First-principles data

compound	symmetry	system	theory	remark	result	experimental value
WMo2ReS8	Pmm2	neutral Mo vacancy (site 1 of 2), 24-atom cell, from the pure elements	PET-OMat-S (machine-learned potential)	doubtful: it includes the strain energy of another functional's geometry	E_f 5.94 eV	-
PdSeS	P21/c, #14	(001) surface, film thickness 11.4 Å	PBE	doubtful: it includes the strain energy of another functional's geometry	surface formation energy 0.54 J/m^2	-
B19 MgCd	-	(110) surface, film thickness 6.9 Å	PBE	-	surface formation energy 0.67 J/m^2	-
L10 NiPt	P4/mmm	(110) surface, 7.6 Å film	PBEsol	-	average distance from each atom to its closest neighbor 2.556 angstrom; slab thickness between the outermost nuclei 5.622 angstrom; minimum nearest-neighbour distance 2.542 angstrom	-
SnZnTe2	R3m, #160	atomically thin sheet, 1 layer thick	rev-vdW-DF2	-	calculated lowest direct band-gap energy E_dir 1.120 eV	-
Hf4NbN5	R-3m, #166	Hf-site Ta (site 1 of 2), x_Ta = 25%	r²SCAN	-	a-axis lattice constant 3.166 angstrom; c-axis lattice parameter 38.62 angstrom; average nearest-neighbor distance at the 6-coordinate dopant site 2.234 angstrom; relative change in volume per atom -1.544 %	-
kesterite-type CZTS	-	Sn-site In, 1-in-4 replacement	SevenNet-l3i5 (machine-learned potential)	-	energy of substitution -0.32 eV	-
Pt4Se4Te3S	P3m1, #156	-	PBE+D3(BJ)	-	calculated energy gap 0.00 eV	-
palladium monosilicide	P4/nmm, #129	(001) surface, film thickness 15.1 Å	LDA	-	work function Φ 4.54 eV	-
iron(III) oxide	R-3c, #167	(0001) surface, film thickness 8.8 Å	PBE	-	work function Φ 3.76 eV	Fe2O3 (α, R-3c): work function 5.4 eV (single crystal, (0001) face, polished and annealed)
chalcopyrite CuBS2	-	(110) surface, film thickness 3.5 Å	revTPSS	doubtful: it includes the strain energy of another functional's geometry	surface formation energy 0.15 J/m^2	-
HInO2	Pmn21, #31	-	HSE06@PBE	-	calculated energy gap 3.21 eV	optical gap 3.7 eV (at an unstated temperature, by diffuse reflectance, on a powder)
BaMg2N2	-	thin film exposing the (110) face, slab thickness of about 11 Å, indexed in the ordered cell, Ba atoms nearest the surface replaced with Sr	HSE06	-	electron affinity (EA) 3.00 eV	-
Si3CGe2	P3m1, #156	neutral interstitial F atom, 24 atoms per supercell, pure elements as reference	revPBE	doubtful: it includes the strain energy of another functional's geometry	E_f -2.51 eV	-
NiAs-type magnesium sulfide	P63/mmc, #194	-	PBE	-	calculated maximum gap around the Fermi energy 3.419 eV; calculated gap between the highest occupied and lowest unoccupied levels 3.419 eV	-
LiCa4GaAs4	Cm, #8	(010) surface, film thickness 6.4 Å	PBE+D3(BJ)	-	ionization potential (IP) 3.57 eV	-
Al2NP	R3m, #160	Al-site Si (4-fold site), x_Si = 7.14%	PBEsol	-	a-axis lattice constant 3.434 angstrom; mean distance between the dopant and the closest atom 1.809 angstrom; relative change in volume per atom -1.209 %	-
tetragonal tungsten(VI) oxide	P4/ncc, #130	(100) surface, film thickness 5.2 Å	r²SCAN+rVV10	-	electron affinity (EA) 5.52 eV	WO3 (P21/c): electron affinity 6.4 eV
Zn6SSe3Te2	P3m1, #156	neutral vacancy on the Te sublattice (site 1 of 2), 36 atoms per supercell, pure elements as reference	MACE-MPA-0+D3(BJ) (machine-learned potential)	-	E_f 2.74 eV	-
Si7Ge	P-43m, #215	-	PBEsol	-	atomic volume 20.4 Å^3/atom	-
beta-antimony(III) telluride	-	Sb-site Cd (site 2 of 2), 1-in-12 replacement	r²SCAN+D3(BJ)	doubtful: it includes the strain energy of another functional's geometry	energy of substitution -0.69 eV	-
Ag3In2BiO6	C2/m, #12	(010) surface, film thickness 15.3 Å	PBEsol	-	ionization potential (IP) 5.09 eV	-
orthorhombic potassium thioantimonate	-	-	PBE+D3	-	formation energy from the elements -1.00 eV atom⁻¹	-
MgZnO2	Cm, #8	(010) surface, film thickness 8.3 Å	LDA	-	ionization potential (IP) 6.06 eV	-